DFT results

1. cubic Nb-V-Mo compound NbV2Mo (F-43m): PBEsol (remark: without LO-TO splitting) top zone-centre optical mode 267 1/cm
2. MgZnS2 (Pmc21): r2SCAN+D3(BJ)-ATM (remark: without LO-TO splitting) top zone-centre optical mode 362 1/cm
3. cubic potassium cesium phosphide (KCs2P) (Fm-3m): optPBE-vdW (remark: without LO-TO splitting) top zone-centre optical mode 117 1/cm
4. rhombohedral barium magnesium selenide (Ba4MgSe5) (R-3m): SevenNet-l3i5 (machine-learned potential) (remark: without LO-TO splitting) top zone-centre optical mode 190 1/cm
5. rhombohedral cesium bismuth telluride (CsBiTe2) (R3m): PBEsol (remark: without LO-TO splitting) top zone-centre optical mode 126 1/cm
6. orthorhombic tantalum palladium silicide (Ta2PdSi2) (Immm): PET-OMAD-S (machine-learned potential) (remark: without LO-TO splitting) top zone-centre optical mode 491 1/cm
7. trigonal cadmium manganese iodide (Cd2MnI6) (P-31m): r2SCAN+rVV10 (remark: without LO-TO splitting) top zone-centre optical mode 156 1/cm
8. Al5As4Sb (I-4): PBEsol (remark: without LO-TO splitting) top zone-centre optical mode 347 1/cm
9. trigonal Ir-In compound Ir2In3 (P-3m1): PBEsol (remark: without LO-TO splitting) top zone-centre optical mode 199 1/cm
10. orthorhombic YAt3 (Cmcm): HSE06+D3(BJ) (remark: without LO-TO splitting) top zone-centre optical mode 174 1/cm
11. tetragonal Al4AsS3 (I4/mmm), +2.4% uniaxial strain along [001]: PBEsol (remark: without LO-TO splitting) top zone-centre optical mode 303 1/cm
12. orthorhombic cesium platinum selenide (Cs2Pt3Se4) (Fmmm): PBEsol (remark: without LO-TO splitting) top zone-centre optical mode 238 1/cm
13. Zn2SiGeSe6 (R3), -0.75% uniaxial strain along [0001]: HSE06+D3(BJ) (remark: without LO-TO splitting) top zone-centre optical mode 382 1/cm
14. SrN6 (Fddd): AM05 (remark: without LO-TO splitting) top zone-centre optical mode 2137 1/cm
15. hexagonal-diamond germanium (P63/mmc), -1.2% biaxial strain in the (11-20) plane: PBEsol (remark: without LO-TO splitting) top zone-centre optical mode 294 1/cm [expt.: unstrained Ge (4-layer polytype, P63/mmc): highest zone-centre phonon = 299 cm⁻¹ (powder, Raman)]
16. rhombohedral calcium lanthanum niobium oxide (Ca2LaNbO6) (R3): MACE-MPA-0 (machine-learned potential) (remark: without LO-TO splitting) top zone-centre optical mode 678 1/cm
17. rhombohedral lead tin oxide (Pb3SnO6) (R-3), -1% uniaxial strain along [11-20]: PBEsol (remark: without LO-TO splitting) top zone-centre optical mode 641 1/cm
18. tetragonal Mn-Co-Zn compound MnCoZn4 (P4/mmm), -3% uniaxial strain along [100]: r2SCAN (remark: doubtful; without LO-TO splitting) top zone-centre optical mode 236 1/cm
19. trigonal barium strontium arsenide (Ba2SrAs2) (P-3m1): PBEsol (remark: without LO-TO splitting) top zone-centre optical mode 144 1/cm
20. monoclinic calcium tin lead sulfide (Ca3Sn2PbS6) (C2/m): r2SCAN (remark: without LO-TO splitting) top zone-centre optical mode 234 1/cm
21. trigonal Ba3S2Se (P-3m1): PET-MAD-S 1.6 (machine-learned potential) (remark: without LO-TO splitting) top zone-centre optical mode 233 1/cm
22. tetragonal PbLaO2Br (I4mm): PET-OMAD-S (machine-learned potential) (remark: without LO-TO splitting) top zone-centre optical mode 390 1/cm
23. CuPd2 (I4/mmm): PBEsol (remark: without LO-TO splitting) top zone-centre optical mode 228 1/cm
24. rhombohedral calcium rhodium antimonide (Ca2Rh3Sb) (R-3m): PET-OMAD-S (machine-learned potential) (remark: without LO-TO splitting) top zone-centre optical mode 277 1/cm